With rVV10, we obtain for Cr2GaC (P63/mmc) a bulk elastic modulus of 164 GPa. In the lab, it shows a bulk modulus of 188 GPa (MAX phase).
Calculations on beta-HfB2O5 with MS2 yield a bulk elastic modulus of 241 GPa. Measurements on it find a bulk modulus of 223 GPa (single crystal, synchrotron single-crystal X-ray diffraction in a diamond anvil cell).
With optB86b-vdW, Reuss's bound, as under hydrostatic pressure, we obtain for mullite-type PbAlO4B a bulk elastic modulus of 76 GPa.
With r²SCAN, Reuss's bound at 300 K, we obtain for hcp Os a bulk elastic modulus of 419 GPa. When it is measured, the bulk modulus is 406 GPa (hcp, polycrystal, 298 K, isothermal, ultrasonic).
With HSEsol, we obtain for alpha-Fe2O3 a bulk elastic modulus of 233 GPa. In experiments on Fe2O3 (R-3c), the bulk modulus is 199 GPa (hematite, isothermal, pressure derivative assumed 4, powder XRD).
With r²SCAN0, we obtain for europium iron garnet (Fe5Eu3O12) a bulk elastic modulus of 171 GPa. Measurements on it find a bulk modulus of 155 GPa (garnet, single crystal, 298 K, from single-crystal stiffnesses).
With r²SCAN, Reuss's bound at 300 K, we obtain for In5RhCe (#123) a bulk elastic modulus of 70 GPa. When In5RhCe (P4/mmm) is measured, the bulk modulus is 82.5 GPa (tetragonal HoCoGa5 type, single crystal, 300 K, resonant ultrasound spectroscopy).
With r²SCAN+D4, Reuss's bound, as under hydrostatic pressure, we obtain for rhombohedral Bi2Se3 (R-3m) a bulk elastic modulus of 27 GPa. As measured, it has a bulk modulus of 53 GPa (rhombohedral tetradymite, 300 K, high-pressure powder XRD).